Computed values

B3AlP2Sb2 (space group P3m1) was studied in MS-PBEl, where its volume equals 16.7 Å³ per atom. ZrSn2C3 (space group Imm2) was studied in DFT-LDA, where its volume equals 15.6 Å³ per atom. Cd2SnZn2Te5 (space group Imm2) was studied in DFT (PBEsol), where its volume equals 33.3 Å³ per atom. Within r2SCAN meta-GGA, trimanganese silicide (space group Pm-3n) (remark: doubtful) is found to have a volume of 11.3 Å³ per atom. Experiment gives Mn3Si (Fm-3m) a volume of 11.71 Å³/atom (diffraction). InGaB2As3Sb (space group Cm) was studied in HSEsol, where its volume equals 19.7 Å³ per atom. Within WC, CdYAuGa (space group F-43m) is found to have a volume of 19.9 Å³ per atom. BaSrMnTeO6 (space group F-43m) was studied in r2SCAN meta-GGA (remark: not the ground state), where its volume equals 13.5 Å³ per atom. monoclinic nitrogen dioxide (space group P2_1/c) (at p = 2 GPa) was studied in PET-MAD-S 1.6+D3(BJ) (machine-learned potential), where its volume equals 11.3 Å³ per atom. Experimentally, NO2 (P21/c) at ambient pressure has a volume of 13.54 Å³/atom (228 K, diffraction). Within DFT (PBEsol), MoSi5C6 (space group P3m1) is found to have a volume of 10.7 Å³ per atom. Ti2MoC2Si (space group P6_3mc) was studied in N12, where its volume equals 11.4 Å³ per atom. ordered Hf0.75Zr0.25N (space group Pmmm) was studied in HSE06 hybrid DFT, where its volume equals 11.6 Å³ per atom. InBPAs (space group Pmm2) was studied in PET-OMAD-S (machine-learned potential), where its volume equals 18.6 Å³ per atom. Within DFT (PBEsol), ordered Sn0.3Si0.7 (space group I-4m2) (at p = 0.5 GPa) is found to have a volume of 23.6 Å³ per atom. Within DFT (PBEsol), SrNiO3 (space group Pm-3m) is found to have a volume of 10.8 Å³ per atom. Within DFT (PBEsol), indium phosphide (space group P-6m2) is found to have a volume of 21.0 Å³ per atom. Measurements on InP (F-43m) find a volume of 25.41 Å³/atom (diffraction). SrGeCl (space group R-3m) was studied in r2SCAN+rVV10, where its volume equals 27.6 Å³ per atom. Mg2Al2S2Se3 (space group P-3m1) was studied in PET-OMat-S+D3(BJ) (machine-learned potential), where its volume equals 21.7 Å³ per atom. ZrPdCuSn (space group F-43m) was studied in PET-MAD-S 1.6 (machine-learned potential), where its volume equals 17.2 Å³ per atom. ZnAl2O4 spinel (space group Fd-3m) (-1% biaxial strain in the (001) plane) was studied in PET-MAD-S 1.6 (machine-learned potential), where its volume equals 9.3 Å³ per atom. When unstrained ZnAl2O4 (Fd-3m) is measured, the volume is 9.46 Å³/atom (diffraction). Within PET-MAD-S 1.6 (machine-learned potential), Sr2YLuAg2Se6 (space group Cm) is found to have a volume of 26.0 Å³ per atom. manganese(II) oxide (space group P6_3mc) was studied in DFT (PBEsol) (remark: not the ground state), where its volume equals 13.3 Å³ per atom. In experiments on MnO (Fm-3m), the volume is 10.99 Å³/atom (diffraction). Within DFT (PBEsol), Pb3SnSe4 (space group R-3m) is found to have a volume of 27.9 Å³ per atom. B4N2PAs (space group Pmm2) was studied in r2SCAN meta-GGA, where its volume equals 9.1 Å³ per atom. Within HSE06 hybrid DFT, AgCuZnSiSe4 (space group I-4) ((100)-plane biaxial strain: -1%) is found to have a volume of 22.8 Å³ per atom.